Crystal & Symmetry & Case & Method & Remark & Result & expt. \\
\hline
Ga$_{8}$NAs$_{4}$Sb$_{3}$ & R3m & - & r2SCAN & - & electronic DOS in a window of about ±0.4 eV centered on the Fermi energy 0.072 states/eV per atom & - \\
VTiNb$_{2}$O$_{8}$ & Cmmm & - & HSE06 & - & largest atomic spin magnetic moment 1.651 Bohr magnetons & - \\
Ta$_{5}$Se$_{4}$ & I4/m & - & LDA & - & electronic DOS in a window of about ±0.2 eV centered on the Fermi energy 0.470 states/eV per atom & - \\
CsCaSbCl6 & P312 & - & optB88-vdW & doubtful & hole effective mass (harmonic mean over directions) 4.841 m0 & - \\
BiAuLi$_{2}$ & Cmcm & - & HSE06 & - & computed bandgap energy 0.0 eV & - \\
AgGaS2 & P3m1 & -1.5% uniaxial strain along [11-20] & HSE06 & - & lattice constant a 3.751 Å; unit cell dimension c 6.803 Å; mass density 5.064 g/cm³; mean NN distance 2.402 Å; minimum distance from Ag to its nearest neighbors 2.445 Å; longest Ag–X distance (X = first-shell neighbor) 2.773 Å & unstrained AgGaS2 (chalcopyrite, I-42d): density 4.72 g/cm³ (X-ray) \\
ScGaNb2O8 & P-1 & - & r2SCAN & doubtful & hole effective mass (harmonic mean over directions) 2.976 m0 & - \\
C$_{16}$H$_{28}$CuN$_{2}$O$_{2}$ & C2/c & - & LDA+U & - & magnetization M 0.0 μ_B/atom & - \\
C$_{5}$H$_{12}$S$_{4}$ & I$\bar{4}$ & - & HSE06 & - & computed direct band gap 5.617 eV & - \\
In$_{2}$Rh$_{4}$HfSi & P4/mmm & - & HSE06 & - & computed bandgap energy 0.0 eV & - \\
Ca4HgPb2 & R-3m & - & N12 & - & Hill-averaged shear modulus G$_{H}$ 19.47 GPa; E$_{VRH}$ 48.23 GPa; single-crystal elastic constant C11 59.86 GPa; single-crystal elastic constant C12 17.81 GPa; single-crystal elastic constant C13 15.51 GPa; single-crystal elastic constant C33 59.43 GPa & - \\
TiCr$_{2}$Te$_{2}$Se$_{2}$ & Cm & -1.5% uniaxial strain parallel to [100] & HSE06 & - & magnetization M 1.1 μ_B/atom & - \\
CsUF6 & R-3 & - & HSE06 & - & formation enthalpy -3.7 eV/atom & formation enthalpy -2739 kJ/mol (298.15 K, solution calorimetry) \\
MnNaCs$_{2}$H$_{6}$ & P$\bar{3}$m1 & (0001) in-plane biaxial strain of -1.5% & mBJ & - & magnetization M 0.2 μ_B/atom & - \\
Cu$_{2}$CoMgB & P4/mmm & - & PBEsol+DMFT & - & computed bandgap energy 0.0 eV & - \\
C$_{18}$H$_{10}$O$_{4}$ & P$\bar{1}$ & - & HSE06+D3(BJ) & doubtful: the cell isn't fully relaxed & electron effective mass 1.45 m0 & - \\